Calculated properties

Crystal  Space group  System  Method  Remark  Result  measured
LiAg3  I4/mmm  +0.5% biaxial strain in the (001) plane  GGA-PBEsol  -  lattice parameter along the a axis 4.013 Å; c 7.998 Å; density ρ 8.524 g cm⁻³; mean nearest-neighbor separation 2.833 Å; distance from silver to the closest atom in its first coordination shell 2.833 Å; longest Ag bond length in the first coordination shell 2.837 Å  -
HfSn2S6  No. 12  at 6 GPa  PBE+D3(BJ)  -  lattice parameter along the a axis 12.33 Å; length of lattice vector b 3.567 Å; c 8.277 Å; density ρ 5.658 g cm⁻³; mean nearest-neighbor separation 2.527 Å; distance from sulfur to the closest atom in its first coordination shell 2.512 Å  -
VAlO3  R-3  -  PBE+U  -  lattice parameter along the a axis 4.963 Å; c 13.69 Å  -
K8LiAlP4  No. 12  +1.5% (010) biaxial strain  GGA-PBE  -  lattice parameter along the a axis 18.53 Å; length of lattice vector b 5.649 Å; c 10.06 Å; density ρ 1.505 g cm⁻³; mean nearest-neighbor separation 2.859 Å; distance from phosphorus to the closest atom in its first coordination shell 2.205 Å  -
GeSi3  No. 10  +1.6% (001) biaxial strain  GGA-PBEsol  -  lattice parameter along the a axis 6.492 Å; length of lattice vector b 3.940 Å; c 6.641 Å; density ρ 3.067 g cm⁻³; mean nearest-neighbor separation 2.370 Å; distance from germanium to the closest atom in its first coordination shell 2.408 Å  -
rock-salt TaC  -  uniaxial [111] strain of -1%  GGA-PBE  -  lattice parameter along the a axis 4.471 Å; density ρ 14.34 g cm⁻³; mean nearest-neighbor separation 2.236 Å; distance from tantalum to the closest atom in its first coordination shell 2.236 Å; longest Ta bond length in the first coordination shell 2.236 Å; average strain perpendicular to the loading direction 0.292 %  unstrained TaC (Fm-3m): a = 4.456 Å; unstrained TaC (cubic, Fm-3m): density = 14.5 g/cm³ (293 K)
CuAlCr4S8  No. 216  -  GGA-PBE  -  lattice parameter along the a axis 9.964 Å; density ρ 3.727 g cm⁻³; mean nearest-neighbor separation 2.322 Å  a = 9.941 Å (300 K, synchrotron powder XRD)
Fe3Co2Ni  No. 123  -  GGA-PBE  -  lattice parameter along the a axis 2.873 Å; c 8.430 Å; density ρ 8.209 g cm⁻³; mean nearest-neighbor separation 2.465 Å  -
BaCu3Cr4O12  R-3  -  PBE+U  -  lattice parameter along the a axis 10.59 Å; c 6.458 Å  -
NaLiTe2  P63/mmc  at 1.5 GPa  GGA-PBEsol  -  lattice parameter along the a axis 4.638 Å; c 11.49 Å; density ρ 4.425 g cm⁻³; mean nearest-neighbor separation 2.911 Å; mean distance d_avg of the 6 nearest atoms from the Na site 3.060 Å  -
K2TaNbO6  No. 123  -  GGA-PBE  -  lattice parameter along the a axis 5.695 Å; c 4.027 Å; density ρ 5.696 g cm⁻³; mean nearest-neighbor separation 2.180 Å  -
ZrMoC2  No. 123  -0.75% (001) biaxial strain  r²SCAN  -  lattice parameter along the a axis 3.187 Å; c 4.505 Å; density ρ 7.662 g cm⁻³; mean nearest-neighbor separation 2.252 Å; distance from carbon to the closest atom in its first coordination shell 2.252 Å; longest C bond length in the first coordination shell 2.254 Å  -
W3MoFe8  No. 156  -  GGA-PBE  doubtful  lattice parameter along the a axis 4.666 Å; c 7.781 Å; density ρ 12.39 g cm⁻³; mean nearest-neighbor separation 2.445 Å  -
Si4GeC2Sn  No. 6  ordered, space group Pm, 57% unlike pairs  GGA-PBEsol  -  lattice parameter along the a axis 5.966 Å; length of lattice vector b 3.478 Å; c 6.308 Å; density ρ 4.158 g cm⁻³; mean nearest-neighbor separation 2.080 Å  -
WMo3Te8  Imm2  -2.25% uniaxial strain along [100]  rev-vdW-DF2  -  lattice parameter along the a axis 3.456 Å; length of lattice vector b 28.27 Å; c 6.148 Å; density ρ 8.255 g cm⁻³; mean nearest-neighbor separation 2.721 Å; distance from molybdenum to the closest atom in its first coordination shell 2.720 Å  -
Hf2CN  No. 166  -1% (0001) biaxial strain  GGA-PBEsol  -  lattice parameter along the a axis 3.187 Å; c 15.86 Å; density ρ 13.68 g cm⁻³; mean nearest-neighbor separation 2.260 Å; distance from carbon to the closest atom in its first coordination shell 2.255 Å; longest C bond length in the first coordination shell 2.255 Å  -
PdNi3GeSi3  No. 6  at 16 GPa  GGA-PBE  -  lattice parameter along the a axis 5.221 Å; length of lattice vector b 3.324 Å; c 5.647 Å; density ρ 7.445 g cm⁻³; mean nearest-neighbor separation 2.288 Å; distance from palladium to the closest atom in its first coordination shell 2.332 Å  -
RuCu9Al2  No. 164  at 7.5 GPa  r²SCAN  -  lattice parameter along the a axis 4.036 Å; c 9.885 Å; density ρ 8.655 g cm⁻³; mean nearest-neighbor separation 2.440 Å; distance from copper to the closest atom in its first coordination shell 2.416 Å; longest Cu bond length in the first coordination shell 2.860 Å  -
PbBi  Fm-3m  -  GGA-PBE  -  lattice parameter along the a axis 6.535 Å; density ρ 9.903 g cm⁻³; mean nearest-neighbor separation 3.268 Å  -
Ba3ZrHf2O9  No. 123  uniaxial [001] strain of +1.5%  DFT-LDA  -  lattice parameter along the a axis 4.116 Å; c 12.57 Å; density ρ 7.829 g cm⁻³; mean nearest-neighbor separation 2.234 Å; distance from oxygen to the closest atom in its first coordination shell 2.058 Å; longest O bond length in the first coordination shell 2.117 Å  -
Mo4SeTe7  No. 156  +1.5% (0001) biaxial strain  rev-vdW-DF2  -  lattice parameter along the a axis 3.557 Å; c 27.65 Å; density ρ 7.430 g cm⁻³; mean nearest-neighbor separation 2.712 Å; distance from tellurium to the closest atom in its first coordination shell 2.735 Å; longest Te bond length in the first coordination shell 2.745 Å  -
PtNiSi2  No. 26  -  DFT-LDA  -  lattice parameter along the a axis 3.425 Å; length of lattice vector b 5.752 Å; c 5.339 Å; density ρ 9.787 g cm⁻³; mean nearest-neighbor separation 2.304 Å; distance from silicon to the closest atom in its first coordination shell 2.280 Å  -
CuPt-ordered GaAlAs2  -  at 1.5 GPa  r²SCAN  -  lattice parameter along the a axis 3.986 Å; c 19.52 Å; density ρ 4.573 g cm⁻³; mean nearest-neighbor separation 2.440 Å; distance from gallium to the closest atom in its first coordination shell 2.442 Å; longest Ga bond length in the first coordination shell 2.443 Å  -
WMoS4  No. 10  -  PBE+D3(BJ)  -  lattice parameter along the a axis 5.451 Å; length of lattice vector b 3.146 Å; c 6.231 Å; density ρ 6.631 g cm⁻³; mean nearest-neighbor separation 2.418 Å; β (conventional cell) 107.0 degrees  -
baddeleyite (ZrO2)  -  uniaxial [001] strain of +2%  GGA-PBEsol  -  lattice parameter along the a axis 5.131 Å; length of lattice vector b 5.172 Å; c 5.403 Å; density ρ 5.795 g cm⁻³; mean nearest-neighbor separation 2.079 Å; distance from zirconium to the closest atom in its first coordination shell 2.043 Å  ZrO2 (monoclinic (baddeleyite), P21/c): a = 5.145, b = 5.208 Å (on the paper's own axes); unstrained ZrO2 (baddeleyite, P21/c): density = 5.826 g/cm³
Ni2Hg6Zn5  No. 217  -  GGA-PBE  -  lattice parameter along the a axis 9.714 Å  -
HfGe2TiO8  No. 12  -1% (010) biaxial strain  r²SCAN  -  lattice parameter along the a axis 9.062 Å; length of lattice vector b 5.986 Å; c 4.541 Å; density ρ 6.737 g cm⁻³; mean nearest-neighbor separation 1.912 Å; distance from titanium to the closest atom in its first coordination shell 1.931 Å  -
CuSn4  No. 68  +3% (010) biaxial strain  GGA-PBEsol  -  lattice parameter along the a axis 6.478 Å; c 6.468 Å  -
MnFePt6  No. 123  uniaxial [110] strain of +1%  r²SCAN  -  lattice parameter along the a axis 3.914 Å; c 7.788 Å; density ρ 17.84 g cm⁻³; mean nearest-neighbor separation 2.742 Å; distance from platinum to the closest atom in its first coordination shell 2.739 Å; longest Pt bond length in the first coordination shell 2.782 Å  -
MnSe  I-4m2  +1% biaxial strain in the (110) plane  DFT-LDA  -  lattice parameter along the a axis 3.965 Å; c 5.493 Å; density ρ 5.153 g cm⁻³; mean nearest-neighbor separation 2.411 Å; distance from selenium to the closest atom in its first coordination shell 2.411 Å; longest Se bond length in the first coordination shell 2.411 Å  unstrained MnSe (cubic, Fm-3m): density = 5.45 g/cm³ (298 K)
MgZnO2  No. 123  uniaxial [110] strain of +3%  GGA-PBEsol  -  lattice parameter along the a axis 3.036 Å; c 4.204 Å; density ρ 5.218 g cm⁻³; mean nearest-neighbor separation 2.102 Å; distance from zinc to the closest atom in its first coordination shell 2.102 Å; longest Zn bond length in the first coordination shell 2.188 Å  -
Ga4Al2P3Sb3  No. 115  uniaxial [110] strain of -1.2%  GGA-PBE  -  lattice parameter along the a axis 4.125 Å; c 17.67 Å; density ρ 4.370 g cm⁻³; mean nearest-neighbor separation 2.490 Å; distance from aluminum to the closest atom in its first coordination shell 2.435 Å; longest Al bond length in the first coordination shell 2.635 Å  -